Computed values

At the r2SCAN meta-GGA level, titanium monosilicide in No. 65 (biaxial ε_∥ = +1%, (100) plane) shows a density of states within about 0.2 eV of the Fermi level of 0.532 states/eV per atom, an energy relative to the unstrained cell of 1.673 meV/atom and a mean in-plane stress, positive in tension of 2.037 GPa.
According to DFT-LDA, ordered Sc₀.₈In₀.₂N in No. 166 has a hole mass (harmonic mean over directions) of 0.381 m_e.
At the DFT (PBEsol) level, cesium lead bromide in No. 38 shows a theoretical smallest direct gap of 1.639 eV.
At the DFT (PBE) level, BaBi₂Co₂O in No. 123 shows a magnetic moment of 0.58 μB per atom.
According to DFT (PBEsol), NiPdRh4S8 in F-43m (+2.4% biaxial strain in the (001) plane, other dimensions held) has a density of states within about 0.4 eV of the Fermi level of 0.665 states/eV per atom.
At the DFT (PBEsol) level, AlCuNi in No. 47 shows a bulk modulus of 129 GPa.
At the r2SCAN meta-GGA level, osmium monosilicide in No. 194 (starting prototype: wurtzite) (remark: doubtful: it includes the strain energy of another functional's geometry) shows an energy relative to the P213 structure of 798.9 meV/atom.
According to HSE06@PBE, zincblende zinc sulfide in No. 216 (ε = +2% along [111], all other strain components zero) has a theoretical smallest direct gap of 3.249 eV. In experiments on unstrained ZnS (sphalerite, F-43m), the band gap is 3.54 eV (298 K).
According to DFT (PBE), MgO₄SnZn₂ in No. 111 (-0.8% uniaxial deformation along [001]) has a mean transverse strain of 0.320 %.
At the PET-OMAD-S (machine-learned potential) level, hafnium oxide in No. 181 (under 1 GPa) shows a volume of 21.7 Å³ per atom. Measurements on HfO2 (P21/c) at ambient pressure find a volume of 11.53 Å³/atom (diffraction).
According to HSE06 hybrid DFT, samarium oxychloride in No. 129 (biaxial ε_∥ = +1.6%, (110) plane) has a largest spin moment on one atom of 4.890 μB.
At the DFT (PBE) level, NiAs-type chromium monotelluride shows a density of states within about 0.2 eV of the Fermi level of 0.719 states/eV per atom, a spin polarisation near the Fermi level of 38.87 % and a largest spin moment on one atom of 3.234 μB. Experiment gives it an ordered moment of 2.45 μB (NiAs type, for Cr).
At the revPBE level, a sheet of HfSnTe2Se2 shows a density of states within about 0.2 eV of the Fermi level of 0.282 states/eV per atom.
According to PET-MAD-S 1.6 (machine-learned potential), AsBr₂KSr₂ in No. 187 has a shear modulus (Hill average) of 14.44 GPa, a Young's modulus (Hill average) of 36.62 GPa, an elastic constant C11 of 42.56 GPa, an elastic constant C12 of 19.60 GPa, an elastic constant C13 of 15.69 GPa and an elastic constant C33 of 50.07 GPa.
At the LAK level, W3MoS5Se3 in Pm (remark: doubtful: it includes the strain energy of another functional's geometry) shows a formation energy of -0.72 eV per atom.
According to r2SCAN meta-GGA, Mg5S4Se in I-4m2 (remark: doubtful) has a hole mass (harmonic mean over directions) of 1.042 m_e.